First-principles data

## AlSb in #63, +1.5% uniaxial deformation along [010]
PBE results
V/N: 24.9 Å³/atom
experiment: unstrained AlSb (F-43m): volume 28.86 Å³/atom (diffraction)

## Ge3Si in #187, -1% uniaxial deformation along [0001]
PBEsol results
E(ε) − E(0): 1.121 meV/atom
uniaxial normal stress (compression negative): -1.619 GPa

## c-BN
HSE06@PBE results
calculated band gap: 5.87 eV
experiment: band gap 6.4 eV (cubic)

## HfGeSi2O8 in #119
LAK results
hole effective mass (harmonic mean over directions): 2.072 m0

## rutile SnO2, -2.4% biaxial strain parallel to (110)
rigid-ion Morse (force field) results
V/N: 11.5 Å³/atom
experiment: unstrained SnO2 (P42/mnm): volume 11.92 Å³/atom (diffraction)

## YAlO3 in R-3c, -2.4% uniaxial strain along [0001]
HSE06@PBE results
calculated smallest valence-to-conduction band gap at the same k-point: 6.951 eV

## In2Al4As4BiP in #156, at 1.5 GPa
SevenNet-l3i5 (machine-learned potential) results
V/N: 25.9 Å³/atom

## WC-type MoN in P-6m2, +3% biaxial strain in the (0001) plane
WC results
DOS within ~0.2 eV of EF: 0.560 states/eV per atom
mean Fermi velocity ⟨vF⟩: 5.998 10⁵ m/s